DFT results

P6/mmm LaGa2(10-12) on Fm-3m LiF(100) by r2SCAN+rVV10 → shortest distance across the interface 2.59 Å, potential step due to the interface dipole 0.757 eV
Cr5ZnSe8 in F-43m, no. 216 by r2SCAN meta-GGA → formation energy per atom -0.82 eV/atom
silicon carbide (110) [F-43m]/gallium phosphide (110) by r2SCAN+rVV10 → work of separation 2.34 J m-2, shortest distance across the interface 1.91 Å, potential step due to the interface dipole 0.202 eV
lanthanum oxychloride (001)/copper cadmium germanium selenide (001) by r2SCAN+rVV10 → work of separation 0.431 J m-2, shortest distance across the interface 2.69 Å, potential step due to the interface dipole -0.00918 eV
RhTiAs in Pnma, no. 62 by r2SCAN meta-GGA → volume 14.9 Å^3/atom [measured: volume = 14.88 Å³/atom (diffraction)]
P-6m2 WN(0001) on Fm-3m CdF2(111) by r2SCAN+rVV10 (remark: this method failed a lab check: work of separation) → work of separation 1.63 J m-2
Sc3Ir electrode on a-HfO2 by r2SCAN meta-GGA (remark: a learned potential made the glass; this method failed a lab check: effective work function on HfO₂) → effective gate work function φ_m,eff 3.38 eV
CuSi2N3 in Cmc21, no. 36 by HSE06 hybrid DFT → calculated band gap E_g 3.48 eV
rhenium (10-10)/single-layer tungsten disulfide junction by r2SCAN+rVV10 → unrelaxed work of separation W_sep 1.49 J m-2, interlayer distance 2.31 Å, WF of the contact 4.80 eV, ΔE_vac on adding the sheet -0.269 eV
a-Al0.5Y0.5O0.91N0.39/4H-SiC gate stack by r2SCAN with hybrid band edges (remark: a learned potential made the glass) → valence band offset (barrier for holes) 1.08 eV
hexagonal cobalt (10-10)/magnesium orthosilicate (100) stack by r2SCAN+rVV10 with HSE06 band edges (remark: this method failed a lab check: a barrier's change between two metals on one substrate) → Schottky barrier Φ_n 2.98 eV, Schottky barrier Φ_p 3.81 eV
HoRh (100)/calcium oxide (100), fit 2 by r2SCAN+rVV10 (remark: this method failed a lab check: work of separation) → work of separation 1.59 J m-2